Simulation summary

When the (110) facet of thallium hexafluorogermanate (Tl2GeF6) in Fm-3m (9.0 Å slab) is calculated with HSEsol, the EA is 2.72 eV. We ran HISS+SOC on an In2Al3P3As2(010) slab in Cm (6.1 Å slab) and found that its EA is 4.66 eV. We ran DFT (r2SCAN) on a slab model of the (11-20) surface of SrAlSiH (~8 Å thick, outermost H replaced by F) and found that its EA is 3.16 eV. When the (010) surface of InBiS2 in C2/m (7.4 Å film) is calculated with DFT (PBEsol), the EA is 4.58 eV. When a 2D form of RhPoBr is calculated with HISS, the EA is 3.73 eV. When a CdSnHg2Se4(110) slab in Pmn2_1 (11.4 Å slab) is calculated with N12, the EA is 3.57 eV. We ran SCAN on a scheelite-type RbO4I(001) slab (9.7 Å slab) and found that its EA is 4.68 eV. When the (11-20) surface of Cd2HgO3 in R-3m (3.4 Å film) is calculated with hybrid DFT (HSE06), the EA is 3.71 eV. We ran vdW-DF3-opt2 on a Mg2AgAlS4(100) slab in I-42m (14.2 Å slab) and found that its EA is 5.01 eV. When a 2D form of orthorhombic germanium monosulfide in Pnma (1L) is calculated with DFT (LDA), the EA is 3.70 eV. When GeS (Pnma) is measured, the electron affinity is 4.11 eV (photoemission ionisation energy minus band gap). When a FrRb2Br3(10-10) slab in P-3m1 (8.6 Å slab) is calculated with DFT (r2SCAN), the EA is 1.45 eV. We ran MS2 on a Cd2OS(110) slab in I-42d (3.9 Å slab) and found that its EA is 4.17 eV. When an ordered In0.5Al0.5P(110) slab in I-42d (8.0 Å slab) is calculated with r2SCAN+D3(BJ), the EA is 3.97 eV. When a BaLaS2F(100) slab in P4/nmm (6.3 Å slab) is calculated with PBEsol+D3(BJ), the EA is 3.55 eV. When a (11-20) film of Cs2KI3 (about 10 Å thick ({110} on the underlying cubic axes), with Na for the outermost Cs) is calculated with DFT (PBEsol), the EA is 2.47 eV. We ran r2SCAN+rVV10 on a LaAuO3(100) slab in P2_1/m (15.3 Å slab) and found that its EA is 2.38 eV. We ran sX-LDA on a 2D form of In2ZrSe3 in P2_1/m (1L) and found that its EA is 4.12 eV. We ran optB86b-vdW on a slab model of the (11-20) surface of Mg2PbS3 (roughly 8 angstroms thick, using the ordered phase's crystallographic axes, outermost lead atoms replaced by zinc) and found that its EA is 4.45 eV. We ran PBEsol+D3(BJ) on a 2D form of ordered In0.75Ga0.25Se (remark: doubtful) and found that its EA is 4.32 eV. We ran HISS+SOC on a (11-20) film of MgCN2 (about 8 Å thick) and found that its EA is 1.40 eV. When a Ca2HfO4(100) slab in Pbam (11.4 Å slab) is calculated with DFT (LDA), the EA is 3.43 eV. We ran DFT (PBEsol) on the (111) surface of Rb2ZrBr6 in Fm-3m (18.4 Å film) and found that its EA is 3.57 eV. When the (001) surface of LiO2 in Pbca (11.0 Å film) is calculated with DFT (r2SCAN), the EA is 4.62 eV. When a Na2SrO2(11-20) slab in P-3m1 (7.5 Å slab) is calculated with r2SCAN+D3(BJ)-ATM, the EA is 1.36 eV. We ran optPBE-vdW on a 2D form of MgBrAt in C2/m (1L) and found that its EA is 2.95 eV. We ran DFT (LDA) on the (001) surface of K2Ag2GeS4 in Fddd (15.5 Å film) and found that its EA is 3.36 eV. We ran DFT (r2SCAN) on a Sr2MgSb2(100) slab in Cmc2_1 (9.5 Å slab) and found that its EA is 2.85 eV. We ran DFT (r2SCAN) on a Hg2SiTe4(101) slab in I-42m (16.7 Å slab) and found that its EA is 4.15 eV. We ran HISS on a Cd5S2Se2Te(010) slab in Cm (4.3 Å slab) and found that its EA is 3.39 eV. When an ordered Ga0.5Al0.5N(010) slab in Cm (7.9 Å slab) is calculated with HSE06@PBE, the EA is 3.10 eV. When a Ra2TeH2(101) slab in I4/mmm (12.7 Å slab) is calculated with HSEsol, the EA is 0.72 eV. When a Mg5ZnO6(110) slab in P-4m2 (11.9 Å slab) is calculated with HLE16, the EA is 2.58 eV.